Simulation summary

With HSE06@PBE, we obtain for H4NF Ih (biaxially strained by -1% in the (0001) plane) a calculated minimum vertical band gap of 8.528 eV. With HSE03, we obtain for rock-salt NaF [Fm-3m] a calculated minimum vertical band gap of 8.618 eV. In experiments on NaF (Fm-3m), the band gap is 11.5 eV. With rev-vdW-DF2, we obtain for trigonal GeSi3 [No. 156] (at 8 GPa) a calculated minimum vertical band gap of 0.918 eV. Calculations on orthorhombic CaZn2S2Te [No. 44] with HSE06@PBE yield a calculated minimum vertical band gap of 1.613 eV. With HSE06@PBE, we obtain for monoclinic SnSiO4 [No. 3] a calculated minimum vertical band gap of 4.560 eV. With DFT (LDA), we obtain for Ta3NbO10 [Pmm2] (+1.5% biaxial strain in the (001) plane) a calculated minimum vertical band gap of 2.274 eV. With DFT-PBE, we obtain for rhombohedral MgZnO2 [No. 166] a calculated minimum vertical band gap of 2.716 eV. Measurements on MgZnO2 (alloy, P63mc) find a band gap of 4.5 eV (film). With r²SCAN+rVV10, we obtain for tetragonal BaSrZr2O6 [No. 123] a calculated minimum vertical band gap of 3.830 eV. Calculations on w-AlN (biaxially strained by -0.5% in the (10-10) plane) with B3LYP yield a calculated minimum vertical band gap of 6.058 eV. As measured, unstrained AlN (2H, P63mc) has a band gap of 6.2 eV (direct). Calculations on monoclinic BiSbAs2O8 [No. 6] (uniaxial strain ε = +3% along [001]) with HSE06@PBE yield a calculated minimum vertical band gap of 4.421 eV. Calculations on a 2D sheet of WTe2 (+0.8% in-plane uniaxial strain perpendicular to the shortest lattice vector) with HSE06@PBE (remark: doubtful: the step to a band edge, which was taken from another method's bands, may not hold here) yield a calculated minimum vertical band gap of 1.746 eV. With DFT-PBEsol, we obtain for orthorhombic PbHfO2S [No. 25] (at 16 GPa) a calculated minimum vertical band gap of 1.099 eV. With HSE06@PBE, we obtain for Na2CO3 [C2/m] (+1% biaxial strain in the (010) plane) a calculated minimum vertical band gap of 5.614 eV. Calculations on monoclinic In2GeSiO7 [No. 8] (biaxially strained by +1.5% in the (001) plane) with GW (G0W0 from PBE) yield a calculated minimum vertical band gap of 4.184 eV. Calculations on B1 KH with hybrid DFT (HSE06) yield a calculated minimum vertical band gap of 4.253 eV. With HSE06@PBE, we obtain for orthorhombic Ba2OBr2 [No. 65] a calculated minimum vertical band gap of 4.768 eV.